Computed values

| Formula | Space group | Method | Remark | Result | experiment |
|---|---|---|---|---|---|
| Sc2Co3Si5 | C2/c | r²SCAN | the magnetic order is undecided | largest site-resolved magnetic moment 0.49 μB; magnetization 0.00 T; abs(P(E_F)) 0.0 %; min(E_non-FM) − E_FM -3 meV per magnetic atom | - |
| Ca2CuSi | Amm2 | r²SCAN | - | largest site-resolved magnetic moment 0.01 μB; magnetization 0.01 T; abs(P(E_F)) 7 % | - |
| Ni4GdAs2 | No. 136 | r²SCAN | - | largest site-resolved magnetic moment 7.04 μB; magnetization 0.00 T; abs(P(E_F)) 0.0 %; min(E_non-FM) − E_FM -7 meV per magnetic atom | - |
| Gd2Pt6Cu2B | Amm2 | r²SCAN | the magnetic order is undecided | largest site-resolved magnetic moment 7.02 μB; magnetization 0.91 T; abs(P(E_F)) 5 %; min(E_non-FM) − E_FM 0.0 meV per magnetic atom | - |
| BeNi2DySi | No. 107 | r²SCAN | 4f moments left out; the magnetic order is undecided | largest site-resolved magnetic moment 0.28 μB; magnetization 0.09 T; abs(P(E_F)) 8 %; min(E_non-FM) − E_FM 0.0 meV per magnetic atom | - |
| Ni4Sb | C2/c | r²SCAN | the magnetic order is undecided | largest site-resolved magnetic moment 0.38 μB; magnetization 0.00 T; abs(P(E_F)) 0.0 %; min(E_non-FM) − E_FM -1.5 meV per magnetic atom | - |
| Gd2Ni2Al | Immm | r²SCAN | the magnetic order is undecided | largest site-resolved magnetic moment 7.14 μB; magnetization 0.00 T; abs(P(E_F)) 0.0 %; min(E_non-FM) − E_FM -2 meV per magnetic atom | - |
| AlLaI | No. 166 | r²SCAN | the magnetic order is undecided | largest site-resolved magnetic moment 0.06 μB; magnetization 0.02 T; abs(P(E_F)) 18 %; min(E_non-FM) − E_FM 1 meV per magnetic atom | - |
| Sn2Ni4Y | No. 136 | r²SCAN | the magnetic order is undecided | largest site-resolved magnetic moment 0.21 μB; magnetization 0.09 T; abs(P(E_F)) 17 %; min(E_non-FM) − E_FM 2 meV per magnetic atom | - |
| Cd2PdSm6 | No. 189 | r²SCAN | 4f moments left out; the magnetic order is undecided | largest site-resolved magnetic moment 0.13 μB; magnetization 0.02 T; abs(P(E_F)) 14 %; min(E_non-FM) − E_FM 30 meV per magnetic atom | - |
| GdCu2Si2 | I4/mmm | r²SCAN | - | largest site-resolved magnetic moment 7.08 μB; magnetization 0.00 T; abs(P(E_F)) 0.0 %; min(E_non-FM) − E_FM -6 meV per magnetic atom | ordered moment 7.2 μB (polycrystal, for Gd, 2 K, neutron powder diffraction) |
| Co2CsO4 | No. 82 | r²SCAN+U | - | largest site-resolved magnetic moment 2.86 μB; magnetization 0.09 T; min(E_non-FM) − E_FM -466 meV per magnetic atom | - |